Computed values

formula  symmetry  case  expt.  functional  atomic volume [Å³/atom]
P₂Se₅  Fdd2  +1.2% (100) biaxial strain  unstrained P2Se5 (P21/c): volume 26.97 Å³/atom (295 K, diffraction)  PBEsol  28.4
NaLaSn₂O₆  C2/m  -  -  MACE-MPA-0 (machine-learned potential)  17.9
Zn6SeSTe4  P3  -  -  PBE  27.1
Cs2Pb2Br3Cl3  R-3m  -  -  rev-vdW-DF2  40.0
ZnGeN2  R3m  +1% uniaxial strain along [0001]  unstrained ZnGeN2 (Pna21): volume 11.40 Å³/atom (diffraction)  PBEsol  11.6
PbSnAs₂  R3m  -  -  PET-OMat-S+D3(BJ) (machine-learned potential)  33.8
YTaO₄  P4̄m2  -  YTaO4 (P2/c): volume 12.21 Å³/atom (diffraction)  PET-OMAD-S (machine-learned potential)  11.2
MgCo₆Ge₆  P6/mmm  +1% (101̄0) biaxial strain  unstrained MgCo6Ge6 (P6/mmm): volume 13.27 Å³/atom (diffraction)  r2SCAN  12.9
ordered CaSe₀.₅Te₀.₅  R3m  -  -  LDA  37.2
Na2AgCuO4  Amm2  -  -  SevenNet-0 (machine-learned potential)  15.0
TiTaW₂  P3̄m1  -1% [112̄0] uniaxial strain  -  LAK  17.0
InAgS  Pmmm  pressurized to 15 GPa  -  PBEsol  19.5
ordered Sb₂S₁.₅Se₁.₅  P2/m  -  -  PET-OMAD-S+D3(BJ) (machine-learned potential)  24.0
PbZnTe₂  P4̄m2  -  -  LDA  35.9
hcp Ru  -  -  volume 13.55 Å³/atom (diffraction)  r2SCAN  13.5
CrTaS₄  P6̄m2  +4.5% (0001) biaxial strain  -  rev-vdW-DF2  19.0